Computed values

Crystal, Symmetry, System, Functional, Remark, Result, measured
RuNiAl2, P4/mmm, +1.6% uniaxial strain along [001], PW91, -, density of states within about 0.2 eV of the Fermi energy 0.371 states/eV per atom; mean carrier speed at the Fermi energy 5.140 10⁵ m/s; E_strained − E_unstrained 2.592 meV/atom; σ_uniaxial (tensile > 0) 3.738 GPa, -
SmMn2Si2, I4/mmm, -, r2SCAN, -, density of states within about 0.2 eV of the Fermi energy 1.317 states/eV per atom; spin polarization near the Fermi level 37.37 %; largest atomic spin magnetic moment 5.372 μ_B, -
Sm2TiAlO6, P4/mmm, -, PBE, -, density of states within about 0.2 eV of the Fermi energy 1.480 states/eV per atom; spin polarization near the Fermi level 98.90 %; largest atomic spin magnetic moment 5.301 μ_B, -
ordered In2S1.5Te1.5, C2/m, -2% biaxial strain in the (100) plane, rVV10, -, density of states within about 0.2 eV of the Fermi energy 0.170 states/eV per atom; E_strained − E_unstrained 5.339 meV/atom; average in-plane stress (tensile positive) -1.563 GPa, -
Ta2Cr3CN4, Amm2, -, r2SCAN, -, density of states within about 0.2 eV of the Fermi energy 0.308 states/eV per atom; spin polarization near the Fermi level 50.17 %; largest atomic spin magnetic moment 0.937 μ_B, -
TiNiSi2, P4/mmm, +0.75% biaxial strain in the (010) plane, PBEsol, -, density of states within about 0.2 eV of the Fermi energy 0.497 states/eV per atom; mean carrier speed at the Fermi energy 4.160 10⁵ m/s, -
Pb3C2Ge, P3m1, -, LDA, -, density of states within about 0.2 eV of the Fermi energy 0.246 states/eV per atom, -
Nb6PtAu, Pm-3, -0.8% biaxial strain in the (001) plane, r2SCAN, -, density of states within about 0.2 eV of the Fermi energy 1.141 states/eV per atom; E_strained − E_unstrained 3.456 meV/atom; average in-plane stress (tensile positive) -3.662 GPa, -
Fe4PtNi3, C2/m, +1.5% biaxial strain in the (001) plane, PBEsol, -, density of states within about 0.2 eV of the Fermi energy 0.657 states/eV per atom; spin polarization near the Fermi level -49.48 %; largest atomic spin magnetic moment 2.809 μ_B, -
HfOs, Pm-3m, "+2% biaxial strain in the (111) plane, other dimensions held", rev-vdW-DF2, -, density of states within about 0.2 eV of the Fermi energy 0.136 states/eV per atom; E_strained − E_unstrained 21.91 meV/atom; average in-plane stress (tensile positive) 9.902 GPa, -
MoIrSi, F-43m, on the lattice of MoCoSi, PBE, -, density of states within about 0.2 eV of the Fermi energy 0.595 states/eV per atom; mean carrier speed at the Fermi energy 4.721 10⁵ m/s, -
PdFe, Pm-3m, -, r2SCAN, not the ground state, density of states within about 0.2 eV of the Fermi energy 1.097 states/eV per atom; mean carrier speed at the Fermi energy 3.508 10⁵ m/s; spin polarization near the Fermi level -72.49 %; largest atomic spin magnetic moment 3.279 μ_B, "PdFe (P4/mmm): ordered moment = 3.01 μB (powder, for Fe, neutron diffraction at room temperature)"
Sr2HfMnO6, P4/mmm, -, PBEsol, not the ground state; doubtful, density of states within about 0.2 eV of the Fermi energy 0.148 states/eV per atom; spin polarization near the Fermi level 88.79 %, -
delta-WN, P-6m2, on the lattice of WC, PBEsol, -, density of states within about 0.2 eV of the Fermi energy 0.492 states/eV per atom; mean carrier speed at the Fermi energy 7.151 10⁵ m/s; arithmetic mean of the Voigt and Reuss shear moduli 164.6 GPa; isotropic Young's modulus in the Voigt–Reuss–Hill (VRH) scheme 430.1 GPa; c11 613.5 GPa; c12 178.9 GPa, unstrained WN (phase not stated): Young's modulus = 390 GPa (single crystal)
Mn3Co3Sn2, P-4m2, -2.4% biaxial strain in the (001) plane, RPBE, -, density of states within about 0.2 eV of the Fermi energy 1.132 states/eV per atom; spin polarization near the Fermi level -39.80 %; largest atomic spin magnetic moment 2.862 μ_B, -
ordered Ta0.5Nb0.5Te2, P-6m2, +2% biaxial strain in the (0001) plane, LDA, -, density of states within about 0.2 eV of the Fermi energy 1.004 states/eV per atom, -
Si5C3, Cm, +2.25% shear strain between [001] and [010], PBEsol, -, density of states within about 0.2 eV of the Fermi energy 0.109 states/eV per atom; E_strained − E_unstrained 2.218 meV/atom; shear component of the stress tensor 2.576 GPa, -
PtNi3Si4, R3, at 12 GPa, MS2, -, density of states within about 0.2 eV of the Fermi energy 0.325 states/eV per atom, -
TaV3Si3Ge, Pm, -, PBEsol, "doubtful: the cells may differ in a second way, such as a distortion that only some of them made, so their differences needn't come from the stated change", density of states within about 0.2 eV of the Fermi energy 0.552 states/eV per atom, -
AlSb, Cm, started as Cm, PBEsol, -, density of states within about 0.2 eV of the Fermi energy 0.468 states/eV per atom, -
HfNbC2, R-3m, -, PBEsol, -, density of states within about 0.2 eV of the Fermi energy 0.313 states/eV per atom; mean carrier speed at the Fermi energy 6.424 10⁵ m/s, -
ordered Si0.5Ge0.25Sn0.25, P3m1, +2.4% biaxial strain in the (11-20) plane, PBEsol, -, density of states within about 0.2 eV of the Fermi energy 0.223 states/eV per atom; E_strained − E_unstrained 9.727 meV/atom; average in-plane stress (tensile positive) 2.850 GPa, -
TaNb3C4, C2/m, -, r2SCAN, -, density of states within about 0.2 eV of the Fermi energy 0.348 states/eV per atom, -
B2 NiAl, -, -1% uniaxial strain along [110], PBEsol, -, density of states within about 0.2 eV of the Fermi energy 0.408 states/eV per atom; mean carrier speed at the Fermi energy 7.092 10⁵ m/s; E_strained − E_unstrained 0.986 meV/atom; σ_uniaxial (tensile > 0) -2.614 GPa, -
Ti3Sn, Pm-3m, -0.75% uniaxial strain along [001], PBEsol, -, density of states within about 0.2 eV of the Fermi energy 1.361 states/eV per atom; mean carrier speed at the Fermi energy 1.929 10⁵ m/s; E_strained − E_unstrained 0.066 meV/atom; σ_uniaxial (tensile > 0) -0.128 GPa, -
Sc2CO, P-6m2, -, PBEsol, -, density of states within about 0.2 eV of the Fermi energy 0.079 states/eV per atom, -
LiAg2Bi, Fm-3m, on the lattice of LiAg2Sb, PBEsol, doubtful, density of states within about 0.2 eV of the Fermi energy 0.159 states/eV per atom, -
Ni3Pd, P-6m2, -, WC, -, density of states within about 0.2 eV of the Fermi energy 2.116 states/eV per atom; mean carrier speed at the Fermi energy 1.877 10⁵ m/s; spin polarization near the Fermi level -81.15 %; largest atomic spin magnetic moment 0.763 μ_B, -
VOTe, Cmmm, -, PBEsol, -, density of states within about 0.2 eV of the Fermi energy 0.763 states/eV per atom; spin polarization near the Fermi level 75.38 %; largest atomic spin magnetic moment 1.801 μ_B, -
Fe2Si, P63/mmc, -, PBE, -, density of states within about 0.2 eV of the Fermi energy 0.857 states/eV per atom; spin polarization near the Fermi level -41.33 %; largest atomic spin magnetic moment 2.258 μ_B, -
VFeC, P3m1, +0.8% uniaxial strain along [0001], PBEsol, -, density of states within about 0.2 eV of the Fermi energy 0.945 states/eV per atom; mean carrier speed at the Fermi energy 2.310 10⁵ m/s; largest atomic spin magnetic moment 0.950 μ_B; E_strained − E_unstrained 0.505 meV/atom; σ_uniaxial (tensile > 0) 2.358 GPa, -
Cu2MgSiO4, P-3m1, -, r2SCAN+D4, doubtful, density of states within about 0.2 eV of the Fermi energy 0.330 states/eV per atom, -